Ti2GeN (space group R-3m) by r2SCAN+SOC → mean atomic volume 13 Å^3/atom
Ba₂O₄Sn (space group Fddd, no. 70) by hybrid DFT (HSE06) → calculated Eg^dir 4.244 eV, directional harmonic mean hole mass ⟨1/mh*⟩⁻¹ 1.582 m₀, median optical transition energy E_med 10.28 eV
C₃CsMnN₃ (space group Fm-3m, no. 225), uniaxial [111] strain of -1.5% by OFR2 → density of states N(E) averaged over approximately EF ± 0.4 eV 0.225 states/eV per atom, spin polarisation in the vicinity of the Fermi level -97.73 %, largest on-site spin moment 1.470 Bohr magnetons
La2CdPtO6 (space group R-3), +2.4% uniaxial strain along [1-100], other dimensions held by vdW-DF2 → calculated band gap 1.8 eV
AuCdP (space group P6₃/mmc, no. 194), with the lattice vectors of CaAuP by DFT (PBEsol) → density of states N(E) averaged over approximately EF ± 0.2 eV 0.344 states/eV per atom
ZrSe2O6 (space group P-3m1) by DFT (r2SCAN) → CBM effective mass 1.00 m₀
Cl₂GeSc₂ (space group R-3m, no. 166) by DFT (r2SCAN) → density of states N(E) averaged over approximately EF ± 0.2 eV 0.152 states/eV per atom
As₂TiV (space group Pmc2₁, no. 26) by DFT (PBEsol) → softest optical mode frequency at q = 0 (negative if unstable) 114.9 cm-1
LaCoSi (space group P4/nmm) by WC → density of states N(E) averaged over approximately EF ± 0.2 eV 0.509 states/eV per atom, spin polarisation in the vicinity of the Fermi level 38.09 %, largest on-site spin moment 0.364 Bohr magnetons
cinnabar (HgS) (space group P3221), at 0.5 GPa by optPBE-vdW → mean atomic volume 26 Å^3/atom; vs experiment: HgS (P3221) at ambient pressure: volume = 23.55 Å³/atom (diffraction)
N₄Ti₃V (space group Cmmm, no. 65), -2.25% (001) biaxial strain, out-of-plane dimension fixed by PET-OMAD-S (machine-learned potential) → ΔE vs. the undeformed cell 18.64 meV atom⁻¹, average in-plane stress (tensile positive) -15.46 GPa
BrCu₂Ga₄IS₆ (space group P1, no. 1), pressurized to 3 GPa by DFT (r2SCAN) → mean atomic volume 21 Å^3/atom
MgN₂Ti (space group I-42d, no. 122) by DFT (PBEsol) (remark: without LO-TO splitting) → ω_max(Γ) 771 cm-1
CuGaPd₂ (space group P4/mmm, no. 123), biaxial ε∥ = -1.6%, (001) plane by PET-OMat-S (machine-learned potential) → mean atomic volume 14 Å^3/atom
FeNi₅V₂ (space group Cmmm, no. 65), with the lattice vectors of V₂FePt₅ by DFT (r2SCAN) (remark: doubtful) → density of states N(E) averaged over approximately EF ± 0.2 eV 0.996 states/eV per atom, spin polarisation in the vicinity of the Fermi level -57.28 %, largest on-site spin moment 3.171 Bohr magnetons
ordered Sn₀.₅Si₆.₅Pb (space group P-42m, no. 111), biaxial ε∥ = +2.4%, (001) plane by SG4 → ΔE vs. the undeformed cell 9.802 meV atom⁻¹, average in-plane stress (tensile positive) 2.811 GPa
Co₄GaY₄ (space group C2/m, no. 12) by DFT (r2SCAN) → mean atomic volume 19 Å^3/atom
CuF₄Sc (space group P-43m, no. 215), pressurized to 4 GPa by MS2 → mean atomic volume 15 Å^3/atom
Cu₂Ni₂O₆Te (space group C2/m, no. 12) by DFT (PBEsol) (remark: doubtful) → heat of formation -0.6 eV per atom
Ga₅N₃Se₃ (space group Pmm2, no. 25) by PET-MAD-S 1.6 (machine-learned potential) → isotropic shear modulus μ (Hill approximation) 58.10 GPa, VRH-averaged elastic modulus E 145.3 GPa, νH 0.250, longitudinal sound speed in the polycrystalline material 5.473 km s⁻¹, shear sound speed (polycrystalline) 3.159 km s⁻¹, θD^el 412.0 K
Co₂Ir₃Pt₅Si₅ (space group R3m, no. 160) by PET-OMat-S (machine-learned potential) → heat of formation -0.1 eV per atom
Al₆InP₇ (space group R3m, no. 160), +2% strain along [11-20], no Poisson relaxation by DFT (PBEsol) → CBM effective mass 0.35 m₀
C₂Mo₃N₂Ti₅ (space group C2, no. 5), +2.25% [100]/[010] shear strain by DFT (r2SCAN) → average nearest-neighbor distance 2.060 Å, shortest N–X distance (X in the first shell) 2.031 Å, first-shell N bond distance (max.) 2.169 Å
CrO₃Si (space group Pmma, no. 51), ferromagnetic alignment by SCAN0 → largest on-site spin moment 3.732 Bohr magnetons